Calculated properties

At the DFT-PBE level, YTaO4 [P21] (remark: doubtful: it includes the strain energy of another functional's geometry) shows a formation energy of -3.23 eV/atom. Experimentally, YTaO4 (M' monoclinic, P2/c) has a formation enthalpy of -2067 kJ/mol (powder, 298 K, oxide melt solution calorimetry with literature oxide enthalpies).
At the DFT-PBEsol level, MgAgAs-type LuNiSb shows a lattice constant a of 6.184 Å, a density of 9.983 g/cm³, a mean distance to the nearest neighbour of 2.678 Å and a shortest distance between two atoms of 2.678 Å. Measurements on it find a = 6.219 Å (diffraction).
According to DFT-PBE, In₂GaAs₃(100) [Imm2] (4.3 Å slab) has an ionization energy of 5.13 eV.
According to PBE+D3(BJ), AlBNP [P6̄m2] (remark: doubtful: the gap is so narrow that the bands may be crossed or inverted) has a calculated band gap of 0.12 eV.
At the vdW-DF level, the (0001) surface of V3S4 [P63/m] (6.4 Å film) shows a density of states within about 0.2 eV of the Fermi level of 0.775 states/eV per atom.
According to DFT-PBEsol, Si₆SnC₅ [P31m] has a volume of 12.5 Å³/atom.
At the DFT-PBE level, CdHgZnTe3 [Imm2] shows a lattice constant a of 4.578 Å, a lattice constant b of 4.584 Å and a lattice constant c of 19.50 Å.
At the DFT-PBE level, a sheet of HfSeS [P3m1] (4 layers) (remark: doubtful) shows an electron affinity of 5.02 eV.
At the DFT-PBEsol level, the (11-20) surface of MoP [P-6m2] (6.4 Å film) shows a density of states within about 0.2 eV of the Fermi level of 0.751 states/eV per atom.
According to DFT-PBEsol, a neutral In-on-Ta antisite in wolframite InTaO4 [P2/c] (24-atom cell) has a net spin moment of the cell of 2 μB and a largest spin moment on one atom of 0.323 μB.
At the PBE+D3(BJ) level, a free-standing 2D crystal of MoVS₃Te [Pm] (1-layer slab) shows a calculated band gap of 0.00 eV.
At the DFT-PBEsol level, a fluorine-on-oxygen substitution in delafossite copper indium oxide [R3̄m] (1 out of 14) shows a substitution energy of 0.29 eV.
According to DFT-PBE, a neutral B interstitial in Ga3BAs4 [P-43m] (32-atom cell) has a calculated widest gap near the Fermi level of 0.593 eV and a calculated gap between filled and empty levels of 0.000 eV.
At the DFT (LDA) level, ordered In₀.₅Ga₀.₅Sb [Pmn2₁] shows a formation energy of -0.08 eV/atom.
According to DFT (LDA), ordered W₀.₇₅Mo₀.₂₅SO [Cm] has a mean electron effective mass of 0.64 m_e.
At the rev-vdW-DF2 level, a free-standing 2D crystal of 1T-TiSSe [P3m1] (1-layer slab) shows a mean distance to the nearest neighbour of 2.459 Å, a height between the outermost atoms of 2.972 Å and a lattice constant a of 3.450 Å.
According to DFT-PBE, NdMn₆Si₆ [P6/mmm] (remark: doubtful) has a volume of 13.4 Å³/atom.
According to PET-OMat-S+D3(BJ) (machine-learned potential), a bismuth-on-tin substitution in stannite-type copper zinc tin sulfide (1 out of 4) has a substitution energy of 1.17 eV.
At the DFT-r2SCAN level, a neutral aluminum antisite on the nickel site in Ni₄Al₃Sn [Im3̄m] (32-atom cell, μi = μi(pure element)) (remark: doubtful) shows a formation energy of 1.97 eV.
According to DFT-PBE, the (11-20) surface of Ga2SbBi [R3m] (4.5 Å film) has a surface energy of 0.30 J/m2.
At the DFT-PBEsol level, a neutral antimony antisite on the phosphorus site (site 2 of 2) in Ga₃P₂Sb [P3m1] (24 atoms per supercell) shows a density of states within about 0.4 eV of the Fermi level of 0.058 states/eV per atom.
According to DFT-r2SCAN, a niobium-on-tin substitution (next to 3 S and 3 Se) in ordered SnS₁.₂₅Se₀.₇₅ [R3m] (1 out of 8) has a calculated widest gap near the Fermi level of 0.453 eV and a calculated gap between filled and empty levels of 0.000 eV. Experimentally, undoped SnS1.25Se0.75 (alloy, P-3m1) has an optical gap of 1.71 eV (300 K, piezoreflectance).
At the PBE+D3 level, Li4SeSO8 [P-1] (remark: doubtful: it includes the strain energy of another functional's geometry) shows a formation energy of -1.76 eV/atom.
At the DFT-PBE level, the (11-20) surface of TaNbN2 [P-6m2] (7.3 Å film) (remark: doubtful: it includes the strain energy of another functional's geometry) shows a surface energy of 3.07 J/m2.
According to SevenNet-l3i5 (machine-learned potential), ordered YSc₃Al₀.₅Ga₀.₅N₅ [P1] has a shear modulus (Hill average) of 106.9 GPa, a Young's modulus (Hill average) of 267.9 GPa, a highest zone-centre vibration of the computed cell of 640.3 cm⁻¹ and an energy of mixing from YSc3AlN5 and YSc3GaN5 in the Cm structure of 0.240 meV/atom.
According to r2SCAN+D3(BJ), Al₅GaAs₄Sb₂ [Cm] has a mean electron effective mass of 0.35 m_e.
At the DFT-r2SCAN level, Si substituting for As in Ag3AsS4 [P-43m] (1 in 4) (remark: doubtful) shows a density of states within about 0.4 eV of the Fermi level of 0.179 states/eV per atom.
According to DFT (LDA), ordered ZnSe₀.₅Te₀.₅(112̄0) [P3m1] (8.3 Å slab) has an electron affinity of 3.82 eV.
According to DFT-PBE, NaCl-type gadolinium mononitride(001) (15.0 Å slab) has a density of states within about 0.2 eV of the Fermi level of 0.016 states/eV per atom and a largest spin moment on one atom of 6.804 μB.
According to DFT-PBE, a phosphorus-on-boron substitution (site 1 of 2) in ScTaB₄ [Pmmm] (with 25% phosphorus) has a density of states within about 0.4 eV of the Fermi level of 0.388 states/eV per atom.
At the PET-OMAD-S (machine-learned potential) level, Ta₄Nb₂AsPC₄ [Cm] shows a formation energy of -0.22 eV/atom.
At the WC level, a film with its surfaces parallel to the (010) planes of NiCu₅ (thickness of about 11 Å, with substitution of the outermost Cu by Au) shows a density of states within about 0.2 eV of the Fermi level of 0.376 states/eV per atom.